DFT results

At the HSE06@PBE level, yttrium niobate (space group P2/c) ((010) biaxial strain, ε = +1.5%) shows a calculated smallest direct gap of 5.707 eV. In experiments on unstrained YNbO4 (C2/c), the band gap is 4.4 eV (transmittance).
According to DFT (PBEsol), RuCoNiSi6 (space group I4mm) (remark: doubtful: it includes the strain energy of another functional's geometry) has a ΔEf of -0.5 eV atom⁻¹.
At the DFT (PBE) level, SnSSe (space group C2/m) (remark: doubtful: it includes the strain energy of another functional's geometry) shows a ΔEf of -0.3 eV atom⁻¹.
According to MACE-MPA-0 (machine-learned potential), As2FeAlO6 (space group C2/m) (remark: without LO-TO splitting) has a highest-frequency Γ mode without LO–TO splitting of 778 cm-1.
At the DFT (r2SCAN) level, MgScS2I (space group I-4m2) ((001) biaxial strain, ε = +1.5%) shows a volume of 27 Å^3/atom.
At the DFT-LDA level, PbSnO2 (space group R3m) shows a volume of 17 Å^3/atom.
At the hybrid DFT (HSE06) level, Cd6S5Se (space group P3m1) shows a calculated band-gap energy of 1.8 eV.
According to TASK, CdMgSSe (space group Pmm2) has a mh* (harmonic average over directions) of 0.586 m_0.
According to GW (G0W0 from PBE), B2PAs (space group P-4m2) has a calculated band-gap energy of 1.8 eV.
At the DFT (r2SCAN) level, NbNi3 (space group Pmmn) ((010) biaxial strain, ε = -1.2%) shows a N(E) within ~0.2 eV of EF of 0.628 states/eV per atom, an elastic strain energy of 4.891 meV per atom and a mean in-plane stress σ∥ (positive = tensile) of -5.145 GPa.
According to PET-OMat-S (machine-learned potential), LiZn (space group R-3m) has a structural energy difference relative to the Fd-3m form of 107.9 meV per atom.
According to DFT (PBEsol), B2 TiZn (space group Pm-3m) has a N(E) within ~0.4 eV of EF of 0.712 states/eV per atom.
At the CHGNet 0.3.0 (machine-learned potential) level, nickel(II) oxide (space group R-3m) shows a K0 of 137 GPa. Measurements on NiO (R-3m) find a bulk modulus of 173.3 GPa (trigonal, single crystal, 296 K, adiabatic, Hill average, ultrasonic pulse).
According to SevenNet-l3i5 (machine-learned potential), SnGeSi2S8 (space group Imm2) has a lowest Γ-point phonon frequency excluding acoustic modes (imaginary reported as negative) of -211.1 cm-1.
According to MACE-MPA-0 (machine-learned potential), LiAgSe (space group F-43m) has a modulus of rigidity (Hill average) of 14.52 GPa, a VRH Young's modulus of 39.17 GPa, a C11 of 61.06 GPa, a C12 of 34.31 GPa, a C44 of 15.34 GPa and a Poisson's ratio (Voigt–Reuss–Hill average) of 0.349.
At the DFT-LDA level, SnGeS2 (space group Pmn21) (+3.6% shear strain between [001] and [100]) (remark: doubtful) shows an electron band mass of 0.30 m_0.
According to DFT (PBEsol), Mg2SnGeO6 (space group Cm) (-1% biaxial strain in the (100) plane) has a longest center-to-vertex distance in the Ge coordination polyhedron of 1.855 Å and a lattice strain Δd/d0 of the (100) planes of 1.066 %.
At the AM05 level, chalcopyrite CuAlS2 (space group I-42d) shows a volume of 18 Å^3/atom. As measured, it has a volume of 18.38 Å³/atom (diffraction).
At the PET-OMat-S (machine-learned potential) level, CsBiMo2O8 (space group P-3m1) shows a volume of 23 Å^3/atom.
According to PET-MAD-S 1.6 (machine-learned potential), KHfPBr2 (space group P-6m2) has a K0 of 42 GPa.
According to DFT-LDA, HfTiSi2 (space group P21/m) (+1% [010] uniaxial strain) has a N(E) within ~0.2 eV of EF of 0.261 states/eV per atom, an elastic strain energy of 0.896 meV per atom and an axial stress under uniaxial loading (tensile positive) of 2.088 GPa.
At the SevenNet-0 (machine-learned potential) level, MnRuPt3Ni3 (space group P4mm) ((001) biaxial strain, ε = +1%) (remark: doubtful: it relaxed to a cell whose proportions differ from the given one's by over 8%) shows an elastic strain energy of 0.720 meV per atom and a mean in-plane stress σ∥ (positive = tensile) of 0.860 GPa.
According to HSE06@PBE, a nanosheet of indium monosulfide (uniaxial strain of +3% parallel to the shortest primitive vector) has an ionization potential (IP) of 6.8 eV.
At the DFT (PBEsol) level, B2 YRh (space group Pm-3m) shows a density of 8.206 g/cm^3, a mean NN distance of 2.932 Å, a lattice parameter a of 3.386 Å and a mean bond length between the Rh site and its 8 nearest neighbours of 2.932 Å. In experiments on it, a = 3.409 Å.